Simulation summary

Crystal  Space group  System  Functional  Remark  Result  experiment
CuRhZn₂  P4mm  -  TPSS  -  volume 13 Å³ per atom  -
AuLiZr  I4mm  -  DFT (r2SCAN)  -  calculated band gap 0.0 eV  -
silicon tetrachloride (SiCl₄)  I4̄2m  -  SevenNet-l3i5+D3(BJ) (machine-learned potential)  -  lowest optical phonon at the zone centre (negative if imaginary) 51.34 cm⁻¹  -
titanium monosilicide (TiSi)  Cmcm  -  DFT-PBEsol  -  lowest optical phonon at the zone centre (negative if imaginary) 189.6 cm⁻¹  -
PPdSr  I4₁md  -  PBEsol+DMFT  -  largest lasting moment of a d shell in the paramagnet 0.025 μB; largest instantaneous moment of a d shell 0.666 μB; mass enhancement of the quasiparticles 1.017  -
YIrAl4Si2  P4/mmm  -  hybrid DFT (HSE06)  -  calculated band gap 0.0 eV  -
AuCuMg₄  I422  -  TM  -  volume 18 Å³ per atom  -
GaO₆Y₃  Cmc2₁  -  N12  -  volume 13 Å³ per atom  -
HfNb3Zn4  I4/mmm  -  SCAN  -  density of states within about 0.2 eV of the Fermi level 0.515 states/eV per atom  -
germanium dioxide (GeO₂)  Pbca  constrained to the TiO₂ lattice  DFT (r2SCAN)  -  mean distance to the nearest neighbour 1.893 Å; mean distance from the Ge site to its 6 nearest neighbours 1.947 Å  -
AlAuC₂V₄  P6̄m2  -  PET-OMat-S (machine-learned potential)  -  elastic constant C44 91.06 GPa; Poisson's ratio (Hill average) 0.260; longitudinal speed of sound in a polycrystal 6.245 km/s; transverse speed of sound in a polycrystal 3.557 km/s; elastic Debye temperature 509.6 K  -
Zr3AgAu5Al3  Imm2  -  DFT (r2SCAN)  without LO-TO splitting  highest zone-center phonon frequency 256 cm⁻¹  -
scandium tantalate (ScTaO₄)  C2/c  constrained to the LuTaO₄ lattice  DD-RSH-CAM  -  calculated band gap 6.5 eV  -
metacinnabar (mercury sulfide)  -  [001] axis strained uniaxially by +0.5%  DFT-PBEsol  without LO-TO splitting  highest zone-center phonon frequency 177 cm⁻¹  HgS (F-43m): highest zone-centre phonon = 177 cm⁻¹ (film, optical spectra)
ordered Mg₀.₇₅Cd₀.₂₅O  Cmmm  at p = 10 GPa  DD-r²SCANH  -  calculated smallest direct gap 5.971 eV  -
AlCZr₂ MAX phase  P6₃/mmc  -  hybrid DFT (HSE06)  without LO-TO splitting  highest zone-center phonon frequency 588 cm⁻¹  -
HfS₆Si₂  P3̄1m  -  r²SCAN+rVV10  -  mean electron effective mass 0.54 electron masses  -
hcp rhodium  -  at p = 4 GPa  DFT (r2SCAN)  -  resistivity at 300 K 9 μΩ cm  Rh (Fm-3m) at ambient pressure: resistivity = 4.55 μΩ cm (273 K, printed as conductivity)
ordered BeS₀.₅Te₀.₅  I4̄2d  -  PET-OMat-S (machine-learned potential)  -  elastic constant C44 63.34 GPa; Poisson's ratio (Hill average) 0.212; longitudinal speed of sound in a polycrystal 5.779 km/s; transverse speed of sound in a polycrystal 3.494 km/s; elastic Debye temperature 437.2 K  -
ordered MgS₀.₇₅Te₀.₂₅  Cm  -  rVV10  -  calculated band gap 1.7 eV  -
Ag₂Ga₂S₃Se  C2  -  PET-OMAD-S (machine-learned potential)  without LO-TO splitting  highest zone-center phonon frequency 342 cm⁻¹  -
C₄MoTi₆Zr  R3m  -  hybrid DFT (HSE06)  -  calculated band gap 0.0 eV  -
NbRbSe₃  Cmc2₁  biaxially strained by +2% in the (001) plane, cell otherwise fixed  DFT (r2SCAN)  -  mean distance to the nearest neighbour 2.699 Å; shortest distance from Se to its first shell of neighbours 2.412 Å; longest distance from Se to its first shell of neighbours 2.916 Å  -
Li3AgAu2At6  P31m  -  hybrid DFT (HSE06)  -  energy of mixing from LiAgAt2 and LiAuAt2 in the P3m1 structure 1.370 meV/atom  -
ordered Mg₀.₅Hg₀.₅S  R3̄m  (0001) in-plane biaxial strain of -0.5%  DFT (LDA)  -  calculated band gap 1.3 eV  -
NbTiCN  R3m  at 7.5 GPa  DFT-PBEsol  -  density of states within about 0.2 eV of the Fermi level 0.329 states/eV per atom; mean Fermi velocity 6.606 10⁵ m/s  -
AlKSeTe  I2₁2₁2₁  under uniaxial strain of +3.6% in the [010] direction, other dimensions fixed  PBEsol+D3(BJ)  doubtful: it relaxed to a cell whose proportions differ from the given one's by over 8%  energy relative to the unstrained cell 6.264 meV/atom; uniaxial stress, positive in tension 1.984 GPa  -
CdMgS₃Sn  P3m1  -  r²SCAN+D3(BJ)  -  mean electron effective mass 0.29 electron masses  -
Sr2SI2  P-3m1  -  DFT (LDA)  -  elastic constant C13 13.07 GPa; elastic constant C33 30.30 GPa; elastic constant C44 7.74 GPa; Poisson's ratio (Hill average) 0.285  -
GeNiTi  Pnma  -  DFT (r2SCAN)  -  longest distance from Ge to its first shell of neighbours 2.677 Å  -
Al₃GaIn₂Sr₂Zn₂  C2  -  DFT-PBEsol  -  volume 22 Å³ per atom  -
K2H2SSe  Pm  -  DFT (r2SCAN)  without LO-TO splitting  highest zone-center phonon frequency 2645 cm⁻¹  -